CuYTe2 (space group P-4m2)
functional: PBE+D3(BJ)
cell volume per atom: 25 Å³ per atom

Sn8SSe7 (space group Cm)
functional: rev-vdW-DF2
⟨d⟩ from the Sn site to its 3 NNs: 2.795 Å

Mg2SnGeO6 (space group R3)
functional: HSE06@PBE
calculated energy gap: 3.8 eV

InGaSb2 (space group P3m1)
functional: LDA
cell volume per atom: 31 Å³ per atom

CaZn3O4 (space group Amm2), -2% biaxial strain in the (010) plane
functional: MACE-MPA-0+D3(BJ) (machine-learned potential)
cell volume per atom: 14 Å³ per atom

cubic Na3Bi
functional: PBEsol
cell volume per atom: 27 Å³ per atom

TiPO4 (space group Cmcm), (010) biaxial strain, ε = +0.5%
functional: PBEsol
lattice parameter a: 5.509 Å
unit-cell parameter b: 7.998 Å
c-axis length: 5.850 Å
ρ: 3.681 g/cm^3
average nearest-neighbour interatomic distance: 1.620 Å
shortest O–neighbor distance in the first coordination shell: 1.535 Å
expt.: TiPO4 (Cmcm): a = 5.298, b = 7.911, c = 6.347 Å (X-ray diffraction, on the paper's own axes)

SiSn (space group I-4m2)
functional: PET-OMAD-S (machine-learned potential)
cell volume per atom: 21 Å³ per atom

SrNi2Ag3 (space group P6/mmm), (0001) biaxial strain, ε = -1%
functional: r²SCAN
calculated energy gap: 0.0 eV

KF (space group Fm-3m), +3.6% biaxial strain in the (111) plane
functional: PBE
ε(0): 7
expt.: unstrained KF (NaCl type, Fm-3m): static permittivity 5.5 (infrared reflectivity oscillator fit)

TiO2 (space group Pnma)
functional: HSE06
calculated E_g^dir: 4.984 eV
expt.: TiO2 (anatase, I41/amd): smallest direct gap 3.5 eV

WTiO4 (space group Cmmm), (010) biaxial strain, ε = -2%
functional: PBE
remark: doubtful
energy relative to the unstrained structure: 17.80 meV/atom